BaTiAs2 (P63/mmc) by PBEsol (remark: without LO-TO splitting) -> ω_max(Γ) 253 cm^-1
orthorhombic RuAsP (Pmn21), +1% isotropic strain within the (001) plane by PBEsol+DMFT -> maximum PM-phase persistent d-shell moment 0.039 μ_B, largest equal-time local magnetic moment of any d shell 1.419 μ_B
tetragonal Na2HgSiS4 (I-42m) by r2SCAN (remark: without LO-TO splitting) -> ω_max(Γ) 528 cm^-1
tetragonal SrAgPt2Sn (I-4m2) by LDA -> electronic DOS in a window of about ±0.2 eV centered on the Fermi energy 0.435 states/eV per atom
tetragonal ScMnAsO (P4/nmm), +0.5% isotropic strain within the (001) plane by HSE06 -> total magnetic moment per atom 1.18 μ_B/atom
monoclinic MoP2 (C2/m), -1.5% isotropic strain within the (001) plane by WC -> electronic DOS in a window of about ±0.2 eV centered on the Fermi energy 0.209 states/eV per atom, E(ε) − E(0) 7.467 meV atom⁻¹, mean in-plane stress σ_∥ (positive = tensile) -5.811 GPa
orthorhombic Ca2HgF6 (Immm) by r²SCAN+D3(BJ)-ATM -> mean high-frequency relative permittivity 2.524, orientationally averaged refractive index in the long-wavelength limit 1.589
trigonal MgCd2Se3 (P-3m1) by LAK -> calculated band gap 0.98 eV
Zr2PbGeS6Se2 (Cm) by PET-MAD-S 1.6+D3(BJ) (machine-learned potential) -> atomic volume 23.9 Å3/atom
monoclinic PtPdSe4 (C2/m) by r²SCAN+D3(BJ) (remark: without LO-TO splitting) -> ω_max(Γ) 234 cm^-1
monoclinic Be2Si2PSb3 (C2) by r2SCAN -> formation energy from the elements -0.05 eV atom⁻¹
tetragonal TiPt8 (I4/mmm) by r2SCAN -> atomic volume 15.2 Å3/atom; vs experiment: volume 14.96 Å³/atom (diffraction)
trigonal MgHg7SSe7 (P3m1) by PET-MAD-S 1.6 (machine-learned potential) -> atomic volume 28.9 Å3/atom
tetragonal Pb6CdSe7 (I4/mmm) by SevenNet-0 (machine-learned potential) -> formation energy from the elements -0.56 eV atom⁻¹
orthorhombic YBi3O4Se2 (Amm2) by PBEsol -> isotropic aggregate V_P 3.929 km/s, polycrystalline shear wave velocity 2.061 km/s, θ_D from elastic constants 262.3 K
monoclinic AuCu3O2 (P2) by HISS -> calculated band gap 2.52 eV
orthorhombic CaCu2C2 (Fddd) by PBEsol -> minimum optical phonon frequency ω_min at the Γ point (imaginary modes negative) 37.73 cm^-1
orthorhombic RbH2I (Pmmn) by PBEsol -> hole eff. mass (directional harmonic avg.) 1.302 m_e
monoclinic HfSi2O6 (Cm) by PBEsol -> CBM effective mass 0.90 m_e
tetragonal Be4CdTe5 (I-4m2), -0.8% strain applied along the [001] axis by r²SCAN+rVV10 -> calculated direct band gap 2.039 eV
tetragonal LaZnAl2Si (I4mm) by r²SCAN+SOC -> calculated band gap 0.00 eV
orthorhombic ScRhCuSi2 (F222) by HSEsol+SOC -> calculated band gap 0.00 eV
orthorhombic Nb5Cr (Cmmm) by PET-OMat-S (machine-learned potential) -> bulk modulus B 179 GPa
orthorhombic Hf2CN (Pnnm) by WC -> electronic DOS in a window of about ±0.2 eV centered on the Fermi energy 0.322 states/eV per atom
ZrWSSe3 (P3m1) by PBEsol -> electronic DOS in a window of about ±0.2 eV centered on the Fermi energy 0.310 states/eV per atom
rhombohedral NaLaTe2 (R-3m) by PBEsol -> stiffness matrix element C13 18.94 GPa, stiffness matrix element C33 35.67 GPa, stiffness matrix element C44 15.91 GPa, ν_H 0.265, isotropic aggregate V_P 3.116 km/s, polycrystalline shear wave velocity 1.761 km/s
Hf5Co3 (P4/mmm) by SCAN (remark: doubtful: it includes the strain energy of another functional's geometry) -> formation energy from the elements -0.37 eV atom⁻¹
triclinic Si3GeTe4I4 (P1), -2.25% isotropic strain within the (010) plane by r²SCAN+D3(BJ) -> maximum distance from I to its first-shell neighbors 2.524 angstrom, strain perpendicular to the (010) plane 0.866 %
beta-PbO (Pbcm), +1% isotropic strain within the (100) plane by optB86b-vdW (remark: without LO-TO splitting) -> ω_max(Γ) 411 cm^-1
Ta2Nb2W4BC3 (Cm) by PET-OMat-S (machine-learned potential) -> atomic volume 13.5 Å3/atom
trigonal Zr2TiTe6 (P-3m1) by r²SCAN+rVV10+SOC -> formation energy from the elements -0.97 eV atom⁻¹
monoclinic InGa3Al2P4As2 (Cm) by PBEsol -> formation energy from the elements -0.38 eV atom⁻¹